Crystal, Symmetry, Case, Functional, Remark, Result, observed
RbLaTiO4, I4mm, -, BLYP, -, theoretical band gap 2.43 eV, -
NiAs-type nickel bismuthide, P63/mmc, uniaxially strained by -2% along [0001], PBEsol, -, wavenumber of the lowest-lying optical phonon at the Brillouin zone centre (negative if imaginary) 96.43 cm⁻¹, -
Zn6S5Se, P3m1, "+1.5% equibiaxial strain in (0001), other strain components zero", PBEsol, -, electron effective mass 0.15 m₀, -
Cs2TiBr3I3, R3m, with the lattice vectors of Cs2ZrBr3I3, r2SCAN, -, average nearest-neighbor distance 2.940 angstrom; average nearest-neighbor distance at the 6-coordinate Ti site 2.653 angstrom, -
BaSrHfSnO6, Pmmm, "+1.6% uniaxial strain along [010], other dimensions held", HSE06@PBE, -, theoretical band gap 5.06 eV, -
Cd2VAsO7, C2/m, +1.8% shear strain between [100] and [010], LDA, "doubtful: the k-points may have missed a band edge, or a crossing of bands", hole effective mass mh* harmonically averaged over directions 1.834 m₀, -
Cd2Sn2S3Se, Pm, -, MACE-MPA-0 (machine-learned potential), -, bulk modulus 60 GPa, -
Hg5S4Se, I-4m2, -, PET-MAD-S 1.6 (machine-learned potential), -, bulk modulus 52 GPa, -
Li6CdCl8, Fm-3m, -, PBE, -, theoretical band gap 4.18 eV, -
MgZnO2, R3m, -, PBEsol, -, V/N 11.9 Å³/atom, -
ScGe2SbTe5, P3m1, uniaxially strained by +1% along [11-20], LDA, "doubtful: the k-points may have missed a band edge, or a crossing of bands", electron effective mass 0.42 m₀, -
ThLa, Pm-3m, -, LDA+SOC, -, electronic density of states near the Fermi level (within about 0.2 eV) 2.113 states/eV per atom; mean Fermi speed 3.246 10⁵ m/s, -
CdMg3O4, -, sheet, RPBE, doubtful, E_vac − E_CBM 2.90 eV, -
AuCuSn2, P-3m1, "+3% strain along [0001], no Poisson relaxation", PET-OMAD-S (machine-learned potential), -, E(ε) − E(0) 7.990 meV/atom; tension-positive uniaxial stress 3.987 GPa, -
ZrSiO4 (zirconium silicate), F-43m, -, SevenNet-l3i5 (machine-learned potential), -, V/N 24.1 Å³/atom, ZrSiO4 (I41/amd): volume = 10.94 Å³/atom (diffraction)
SbNi6PO12, F-43m, -, PBE+U, -, formation energy -1.55 eV per atom, -